First-principles data

Cs3PO4 (space group Pnma, orthorhombic), spin-restricted
functional: r2SCAN
calculated bandgap: 4.26 eV

Li4Mn2CuAs3 (space group P63/mmc, hexagonal)
functional: r2SCAN, averaged at 300 K
average hole effective mass: 0.31 mₑ

Ba3Cu2Si4 (space group P-62m, hexagonal)
functional: r2SCAN+rVV10
Cu EFG V_zz: 7.68 10²¹ V/m²
field-gradient asymmetry (V_xx − V_yy)/V_zz at the Cu nucleus: 0.00
⁶³Cu NQR frequency: 20.42 MHz
quadrupolar coupling constant C_Q of copper-63: 40.85 MHz

LaMg2I7 (space group P21/m, monoclinic)
functional: HSE06+D3
calculated smallest direct band-gap energy E_g,dir: 2.82 eV
bandgap calculated with spin–orbit coupling (SOC): 2.52 eV
volumetric mass density: 5.11 g/cc
signed distance to the hull of all other phases (positive above): 23 meV atom⁻¹

TiBeSi (space group P4/nmm, tetragonal)
functional: r2SCAN
spin polarization P of the electric current (P < 0 for minority spin): 0.0 %

ZrNi2Pt (space group Cmcm, orthorhombic)
functional: r2SCAN
r2SCAN electron-phonon resistivity at 300 K in the lowest-resistivity direction: 17.79 μΩ cm
ratio of the largest to the smallest principal resistivity calculated with r2SCAN: 1.61
phonon-limited resistivity at 77 K from the Ziman formula (r2SCAN): 3.29 μΩ cm
phonon-limited temperature coefficient of resistivity α (r2SCAN, 300 K): 0.366 % per K
τ_Drude (300 K, r2SCAN): 36.3 fs
r2SCAN plasma frequency: 2.45 eV

Hf2Pd2GaBi (space group P-4m2)
functional: r2SCAN
shear modulus: 55 GPa
Young's modulus (Y): 144 GPa

Ca(N3)Cl (space group P21/m, monoclinic)
functional: r2SCAN
volume: 15.2 A^3/atom

Ho3ScAs4 (space group Pm-3m, cubic)
functional: PBEsol
mean linear thermal expansion coefficient at 300 K (full QHA, PBEsol): 10.9 ×10⁻⁶ K⁻¹
degree of compensation of positive thermal expansion by NTE modes at T = 300 K, calculated with PBEsol: 0.0 %

auricupride (Cu3Au)
functional: r2SCAN
enthalpy of formation: -0.04 eV per atom
experiment: formation enthalpy = -29 kJ/mol (320 K)

VO(OH)2 (space group Amm2)
functional: r2SCAN+rVV10
net spin moment: 0.00 μB/atom

Ag3HgAsO4 (space group P1, triclinic)
functional: r2SCAN
electron DOS mass: 0.36 mₑ
minimum directional electron effective mass: 0.22 mₑ
m*_e along the heaviest axis: 0.52 mₑ
vertical energy gap from the conduction band edge to the next band up: 3.57 eV
m*_DOS,h: 1.94 mₑ
minimum eigenvalue of the hole effective-mass tensor: 0.67 mₑ

Na2Li2HfTe4 (space group C2/m, monoclinic)
functional: HSE06
calculated smallest direct band-gap energy E_g,dir: 1.13 eV

BaHgGe2Se6 (space group C2, monoclinic)
functional: PBE
volume: 31.2 A^3/atom

LiMgPd2Sb2 (space group P-4m2, tetragonal)
functional: PBE
enthalpy of formation: -0.58 eV per atom

Ru2B3 (space group P63/mmc, hexagonal)
functional: phonons alone in r2SCAN, at 300 K
electron λ_mfp (300 K, r2SCAN): 31.2 nm

LuSe3 (space group Cmcm)
functional: r2SCAN+rVV10
volume: 22.2 A^3/atom

YO (space group Fm-3m)
functional: r2SCAN
volumetric mass density: 6.32 g/cc
signed distance to the hull of all other phases (positive above): 233 meV atom⁻¹
E_coh per atom: 6.47 eV per atom
DOS at E_F: 0.39 per eV per atom

La2Al2I (space group P63/mmc)
functional: r2SCAN+rVV10
maximum directional plasma frequency ω_p,max: 3.45 eV
middle plasma frequency divided by the lowest: 2.6

Th2Ir3Al9 (space group Cmcm, orthorhombic)
functional: r2SCAN
enthalpy of formation: -0.90 eV per atom

Ba3SbBr3 (space group Pm-3m, cubic)
functional: r2SCAN+rVV10, with polar phonons by Feynman's polaron
m_p* (large electron polaron): 0.765 mₑ
m_pol* (large hole polaron): 0.547 mₑ

SbAsBr6 (space group P31c, trigonal)
functional: r2SCAN+D3
enthalpy of formation: -0.56 eV per atom

MoSiP (space group C2/m, monoclinic)
functional: r2SCAN
enthalpy of formation: -0.36 eV per atom

Rb2GeBr2Cl2 (space group I4/mmm)
functional: r2SCAN+rVV10
enthalpy of formation: -1.54 eV per atom